First-principles data

We ran PBEsol+DMFT on ZrNbN2 (P4/mmm) and found that its long-time d-shell moment in the paramagnet (maximum over sites) is 0.142 μ_B, its max. instantaneous d moment is 1.607 μ_B and its quasiparticle mass enhancement 1/Z is 1.107. When L12 TiCo3 (Pm-3m) (+1.2% biaxial strain in the (110) plane) is calculated with PET-OMat-S (machine-learned potential) (remark: without LO-TO splitting), the highest optical phonon frequency at Γ is 279 cm-1. We ran MS2 on Au1 Ba1 Sn1 (P$\bar{6}$m2) and found that its calculated VBM–CBM gap is 0.00 eV. We ran r2SCAN on Al4 As4 Cd1 S1 (R3m) (+1.5% biaxial strain in the (0001) plane) and found that its volume per atom is 23.8 Å³ per atom. We ran rMS-RPBEl on Ag1 La1 S1 Se1 (P3m1) and found that its reciprocal of the direction-averaged inverse hole effective mass is 0.679 m_0. When Ag2 Ba1 P2 (I4/mmm) (on the lattice of BaCu2P2) is calculated with AM05, the calculated VBM–CBM gap is 0.00 eV. We ran PBEsol on lithium oxide (Li$_{2}$O) (Fm$\bar{3}$m) (-3% biaxial strain in the (110) plane) and found that its energy relative to the unstrained structure is 10.54 meV atom⁻¹ and its mean in-plane stress σ$_{∥}$ (positive = tensile) is -6.662 GPa. When Ag2 Ge1 Hg1 Te4 (I$\bar{4}$) (+0.75% biaxial strain in the (001) plane) is calculated with r2SCAN (remark: without LO-TO splitting), the highest optical phonon frequency at Γ is 207 cm-1. We ran SG4 on In2Ga3PAs4 (R3m) and found that its minimum optical phonon frequency ω$_{min}$ at the Γ point (imaginary modes negative) is 33.42 cm-1. We ran r2SCAN on Sc2ZnAl (P4/mmm) (+3% biaxial strain in the (110) plane) and found that its D(E) averaged from about 0.2 eV below to about 0.2 eV above E$_{F}$ is 0.607 states/eV per atom, its mean Fermi velocity ⟨v$_{F}$⟩ is 3.813 10⁵ m/s, its energy relative to the unstrained structure is 19.25 meV atom⁻¹ and its mean in-plane stress σ$_{∥}$ (positive = tensile) is 5.062 GPa. We ran MACE-MPA-0 (machine-learned potential) on Hf2 Mg2 Ti1 (I4/mmm) and found that its minimum optical phonon frequency ω$_{min}$ at the Γ point (imaginary modes negative) is 69.23 cm-1. When Ba1 C4 N4 Pb1 S4 (C2) is calculated with HSE06, the formation enthalpy is -0.19 eV per atom. We ran SevenNet-0 (machine-learned potential) on titanite-type CaGe$_{2}$O$_{5}$ (C2/c) (-2% biaxial strain in the (001) plane) and found that its volume per atom is 11.5 Å³ per atom. When unstrained CaGe2O5 (P1) is measured, the volume is 11.28 Å³/atom (diffraction). We ran MACE-MPA-0 (machine-learned potential) on Rh5 Ta3 (Cmmm) (-0.8% biaxial strain in the (001) plane) (remark: without LO-TO splitting) and found that its highest optical phonon frequency at Γ is 208 cm-1. We ran PBEsol+SOC on Pt1 Sr1 Zn1 (P6$_{3}$/mmc) and found that its calculated VBM–CBM gap is 0.00 eV. We ran PET-OMat-S (machine-learned potential) on Al3 As5 B1 Ga1 (R3m) and found that its volume per atom is 21.7 Å³ per atom.